Simulation summary

According to DFT-PBEsol, BeHg2ZnSeTe3 (space group Pm) has a transverse acoustic velocity vT in polycrystalline form of 1.712 km s⁻¹ and a ΘD (elastic) of 188.1 K.
At the DFT-r2SCAN level, neutral antisite Sb on the In sublattice (SbIn) (site 1 of 4) in In4Ga2AsSb5 (space group No. 156) (36-atom cell) (remark: doubtful) shows a total spin magnetic moment of the cell of 0.222 μB and a maximum atom-resolved spin moment of 0.051 μB.
At the DFT-HSE06 level, Sc3ZnAl3Ge2 (space group No. 189) shows a calculated band gap Eg of 0.00 eV.
According to HISS, La9Ru4In5 (space group No. 139) has a DOS within ~0.4 eV of EF of 0.461 states/eV per atom.
According to r2SCAN+D3(BJ)-ATM, ordered Sr0.2Ca0.8O (space group No. 12) has a V/N of 14.3 Å³/atom.
According to mBEEF, the (1 0 1) face of Mg4YPt5 (space group No. 123) (9.8 Å film) has a work function Φ of 3.99 eV.
According to DFT-PBEsol, V3CoNi2Si3 (space group No. 156) has an elastic modulus C33 of 290.4 GPa, an elastic modulus C44 of 49.31 GPa, a ν (Hill average) of 0.372, an aggregate compressional wave velocity VP of 6.598 km s⁻¹, a transverse acoustic velocity vT in polycrystalline form of 2.974 km s⁻¹ and a ΘD (elastic) of 421.9 K.
At the DFT-r2SCAN level, ZnCd3Hg2S6 (space group No. 1) shows a transverse acoustic velocity vT in polycrystalline form of 1.804 km s⁻¹ and a ΘD (elastic) of 208.3 K.
According to DFT-HSE06, Y4Al3GaO12 (space group P-1) has a formation enthalpy of -3.37 eV per atom.
When Co0.25Pt0.75 (Pm-3m) is measured, the saturation moment per atom is 0.61 μB. According to mBEEF, CoPt3 (space group No. 166) has a magnetic moment per atom of 0.65 μB per atom.
According to DFT-HSE06, the (0 1 0) face of NiCu2Sn4 (space group No. 12) (10.3 Å film) has a work function Φ of 4.43 eV.
At the DFT-r2SCAN level, neutral antisite Ti on the Cu sublattice (TiCu) in Ti4MnCu (space group No. 123) (24-atom cell) (remark: doubtful: the cells may be in different spin or electronic states, so their differences needn't come from the stated change) shows a DOS within ~0.4 eV of EF of 1.154 states/eV per atom and a total spin magnetic moment of the cell of 0.176 μB.
According to MACE-MPA-0 (machine-learned potential), a substitutional Pd impurity at the Ru site (PdRu) in CaRuRhC2 (space group No. 119) (1 in 5) has a substitution energy E_sub of 0.96 eV.
At the DFT-r2SCAN level, In substituting for Ga in Hf2GaC (space group P63/mmc) (1 in 8) shows a cell parameter a of 3.284 Å, a lattice constant c of 14.04 Å, an average distance from the impurity site to the 12 nearest atoms of 3.145 Å and a volume change per atom of 1.176 %.
According to DFT-r2SCAN, the (0 1 0) face of Cd3Se2Te (space group No. 9) (7.6 Å film) has an E_vac − E_VBM of 5.79 eV.
At the DFT-r2SCAN level, a substitutional Al impurity at the Zn site (AlZn) in NbPt9Zn2 (space group No. 123) (1 in 4) shows a cell parameter a of 3.930 Å, a lattice constant c of 11.69 Å, an average distance from the impurity site to the 12 nearest atoms of 2.768 Å and a volume change per atom of 0.012 %.
At the DFT-PBEsol level, the (1 0 0) face of HfCo2B2 (space group No. 139) (3.4 Å film) shows a DOS within ~0.2 eV of EF of 1.061 states/eV per atom.
At the r2SCAN+rVV10 level, ordered ZrS0.5Se1.5 (space group No. 31) shows a formation enthalpy of -1.64 eV per atom.
According to DFT-PBEsol, a substitutional As impurity at the Se site (AsSe) (next to 3 Cr and 1 Cu) in CuInCr4Se8 (space group No. 119) (1 in 16) has a cell parameter a of 7.407 Å, a lattice constant c of 10.46 Å, an average distance from the impurity site to the 4 nearest atoms of 2.424 Å and a volume change per atom of -0.909 %.
At the DFT (LDA) level, a neutral Rb interstitial in RbHg2InTe4 (space group I222) (32-atom cell, from the pure elements) (remark: doubtful: it includes the strain energy of another functional's geometry) shows a defect formation energy of -1.33 eV.
At the DFT-r2SCAN level, the (0 0 1) face of Au2Al (space group No. 62) (13.3 Å film) shows a mean NN distance of 2.623 Å, a z_max − z_min of the slab's atomic positions of 12.08 Å and a shortest interatomic distance of 2.591 Å.
According to r2SCAN+rVV10, Pb2Sn2SeTe3 (space group C2/m) (remark: doubtful: it includes the strain energy of another functional's geometry) has a formation enthalpy of -0.42 eV per atom.
At the DFT-r2SCAN level, the (0 1 0) face of TiPt2 (space group No. 71) (5.7 Å film) shows a mean NN distance of 2.667 Å, a z_max − z_min of the slab's atomic positions of 3.660 Å and a shortest interatomic distance of 2.619 Å.
According to DFT-PBEsol, the (001) surface of Sc5Co2 (space group C2/c) (15.8 Å film) has a work function Φ of 3.46 eV.